Computed values

PBE predicts that Ga3AlP4 in P-4m2 has a theoretical band-gap energy of 1.59 eV.
vdW-DF2 predicts that MgCd3O4 in P-43m (remark: doubtful: it includes the strain energy of another functional's geometry) has a heat of formation of -1.73 eV atom⁻¹.
PBE gives rock-salt ScAs a density of states N(E) averaged over approximately E_F ± 0.2 eV of 0.136 states/eV per atom.
SCAN predicts that B2 MnPd in Pm-3m (remark: not the ground state) has a mean atomic volume of 15.0 Å³/atom. Measurements on it find a volume of 15.63 Å³/atom (diffraction).
LAK predicts that InAl2As2Sb in Cm has a theoretical band-gap energy of 1.43 eV.
PBE+U predicts that Li2V4O11 in C2/m has a theoretical E_g sampled on the k-grid (possibly larger than the full-zone gap, set to 0 when less than 0.1 eV) of 1.51 eV.
PBE predicts that Lu3CuS3Te2 in P-62m ((10-10)-plane biaxial strain: +1.5%) has a unit-cell edge length c of 4.365 Å, a ρ_calc of 4.710 g/cm³, a ⟨d_NN⟩ of 2.487 Å, a shortest Te–neighbor distance in the first coordination shell of 2.940 Å, a distance from Te to its farthest first-shell neighbor of 2.956 Å and an out-of-plane strain normal to (10-10) of -1.863 %.
PBE+D3(BJ) gives TiSn2S2Se4 in P3m1 (+1% strain applied along the [11-20] axis) a theoretical band-gap energy of 0.00 eV.
PBE predicts that Ti2MoS2Se4 in P3m1 (remark: doubtful: it includes the strain energy of another functional's geometry) has a heat of formation of -0.95 eV atom⁻¹.
rev-vdW-DF2 predicts that anatase-type ZrO2 in I41/amd (remark: without LO-TO splitting) has a highest Γ-point phonon frequency of 611 cm-1. In experiments on ZrO2 (monoclinic, P21/c), the highest zone-centre phonon is 753 cm⁻¹ (powder, Raman spectroscopy).
PBEsol predicts that RuNiAl2 in P4/mmm (-0.5% strain applied along the [100] axis) has a mean atomic volume of 12.5 Å³/atom.
rev-vdW-DF2 gives WMo3Se2Te6 in P3m1 (-1.5% uniaxial strain along [1-100]) a directionally averaged hole effective mass (harmonic mean) of 2.282 m_e, an elastic strain energy of 2.352 meV per atom and a σ_uniaxial (tensile > 0) of -2.049 GPa.
PET-OMAD-S+D3(BJ) (machine-learned potential) predicts that Ga2B4N3P3 in Amm2 has a heat of formation of -0.08 eV atom⁻¹.
HSE06@PBE predicts that beta-Si3N4 (under 16 GPa pressure) has a theoretical band-gap energy of 5.99 eV. In experiments on Si3N4 (amorphous) at ambient pressure, the band gap is 5.0 eV (298 K).
PBEsol gives MoGeO4 in I-4m2 (at 6 GPa) a wavenumber of the lowest-lying optical phonon at the Brillouin zone centre (negative if imaginary) of 146.7 cm-1.
mBJ predicts that MgCdZn2Se4 in Pm has a theoretical band-gap energy of 2.56 eV.
PBEsol gives RuPd2NiSi4 in Pm (-2.4% strain applied along the [100] axis) a lattice parameter along the a axis of 5.463 Å, a unit-cell edge length b of 3.179 Å, a unit-cell edge length c of 6.191 Å, a ρ_calc of 7.489 g/cm³, a ⟨d_NN⟩ of 2.365 Å and a shortest Ni–neighbor distance in the first coordination shell of 2.325 Å.
PW91 predicts that WMo2ReS8 in P-6m2 (+1% strain applied along the [11-20] axis) has a density of states N(E) averaged over approximately E_F ± 0.4 eV of 0.257 states/eV per atom.
RPBE predicts that MnFe2CoNi8 in C2/m has a theoretical band-gap energy of 0.00 eV.
SevenNet-l3i5+D3(BJ) (machine-learned potential) gives ZrSnSSe3 in P3m1 ((0001)-plane biaxial strain: +2.4%) a mean atomic volume of 25.3 Å³/atom.
PBEsol gives rock-salt CrTe a mean atomic volume of 22.2 Å³/atom. In experiments on CrTe (P63/mmc), the volume is 21.31 Å³/atom (diffraction).
SCAN gives NiPdSi2 in P21/m (remark: doubtful: it includes the strain energy of another functional's geometry) a heat of formation of -0.52 eV atom⁻¹.
PET-OMat-S+D3(BJ) (machine-learned potential) predicts that ScCuTe2 in P3m1 has a wavenumber of the lowest-lying optical phonon at the Brillouin zone centre (negative if imaginary) of 70.03 cm-1.
HSE06@PBE predicts that zinc-blende ZnS ((110)-plane biaxial strain: -0.75%) has a theoretical band-gap energy of 3.41 eV. Experimentally, unstrained ZnS (zincblende, F-43m) has a band gap of 3.54 eV (300 K, direct).